DFT-HSE06 run on Ba5Ta4O15 (P-3m1), +0.8% uniaxial strain along [1-100] finished: length of lattice vector a = 5.822 Å, cell length c = 11.84 Å, theoretical density = 7.929 g/cm³, nearest-neighbor distance averaged over all atoms = 2.090 Å, minimum distance from Ta to its nearest neighbors = 1.846 Å, longest Ta bond length in the first coordination shell = 2.085 Å [measured: unstrained Ba5Ta4O15 (Ba5Ta4O15 type, P-3m1): a = 5.79, c = 11.75 Å]
r²SCAN+D3(BJ) run on AlSiS (R-3m, rhombohedral) finished: length of lattice vector a = 3.689 Å, cell length c = 32.45 Å, theoretical density = 2.271 g/cm³, nearest-neighbor distance averaged over all atoms = 2.321 Å, minimum distance from Al to its nearest neighbors = 2.335 Å, longest Al bond length in the first coordination shell = 2.419 Å
DFT-r2SCAN run on Pt2YbSi2 (I4/mmm, tetragonal) (remark: doubtful) finished: length of lattice vector a = 4.171 Å, cell length c = 9.819 Å
DFT-r2SCAN run on TlO3Cl (R3m) finished: length of lattice vector a = 6.049 Å, theoretical density = 5.588 g/cm³, nearest-neighbor distance averaged over all atoms = 1.795 Å, mean separation ⟨d⟩ between chlorine and its 3 closest neighbors = 1.498 Å [measured: a = 6.092, c = 8.093 Å (R3m), density = 5.5 g/cm³ (trigonal)]
DFT-PBEsol run on TiGeO4 (I-4m2, tetragonal), (001) plane strained biaxially by +2.4% finished: length of lattice vector a = 3.790 Å, cell length c = 9.436 Å, theoretical density = 4.520 g/cm³, nearest-neighbor distance averaged over all atoms = 1.908 Å, minimum distance from Ti to its nearest neighbors = 1.956 Å, longest Ti bond length in the first coordination shell = 1.976 Å
DFT-r2SCAN run on Pt2MnMg (Pmmm, orthorhombic) finished: length of lattice vector a = 3.516 Å, unit-cell parameter b = 4.153 Å, cell length c = 4.154 Å, theoretical density = 12.85 g/cm³, nearest-neighbor distance averaged over all atoms = 2.721 Å, minimum distance from Mg to its nearest neighbors = 2.721 Å
DFT-r2SCAN run on HfSnO4 (Cmmm) finished: length of lattice vector a = 6.779 Å, unit-cell parameter b = 6.831 Å, cell length c = 3.201 Å, theoretical density = 8.091 g/cm³, nearest-neighbor distance averaged over all atoms = 2.070 Å, mean separation ⟨d⟩ between hafnium and its 6 closest neighbors = 2.083 Å
DFT-r2SCAN run on Al2BPAs2 (P3m1, trigonal), (0001) plane strained biaxially by +1% finished: length of lattice vector a = 3.796 Å, cell length c = 9.344 Å, theoretical density = 3.498 g/cm³, nearest-neighbor distance averaged over all atoms = 2.259 Å, minimum distance from Al to its nearest neighbors = 2.362 Å, longest Al bond length in the first coordination shell = 2.430 Å
DFT-r2SCAN run on half-Heusler ZnLiP, pressurized to 9 GPa finished: length of lattice vector a = 5.508 Å, theoretical density = 4.106 g/cm³, nearest-neighbor distance averaged over all atoms = 2.385 Å, minimum distance from Li to its nearest neighbors = 2.385 Å, longest Li bond length in the first coordination shell = 2.385 Å, ΔV/V = -9.886 % [measured: ZnLiP (F-43m) at ambient pressure: a = 5.779 Å (experimental value quoted from Pearson's Handbook)]
DFT-r2SCAN run on Mg2SiO4 (P-3m1, trigonal) finished: length of lattice vector a = 5.925 Å, cell length c = 4.774 Å, theoretical density = 3.219 g/cm³, nearest-neighbor distance averaged over all atoms = 1.767 Å, mean separation ⟨d⟩ between silicon and its 4 closest neighbors = 1.646 Å [measured: Mg2SiO4 (forsterite, Pnma): density = 3.21 g/cm³ (given as specific gravity)]
DFT-r2SCAN run on MgNaBN2 (I-4m2, tetragonal), -0.75% uniaxial deformation along [001] finished: length of lattice vector a = 4.092 Å, cell length c = 8.784 Å, theoretical density = 1.944 g/cm³, nearest-neighbor distance averaged over all atoms = 1.691 Å, minimum distance from B to its nearest neighbors = 1.339 Å, longest B bond length in the first coordination shell = 1.339 Å
DFT-r2SCAN run on B2PSb (R3m, rhombohedral) finished: length of lattice vector a = 3.474 Å, cell length c = 34.07 Å, theoretical density = 4.878 g/cm³, nearest-neighbor distance averaged over all atoms = 2.052 Å, minimum distance from Sb to its nearest neighbors = 2.174 Å, longest Sb bond length in the first coordination shell = 2.293 Å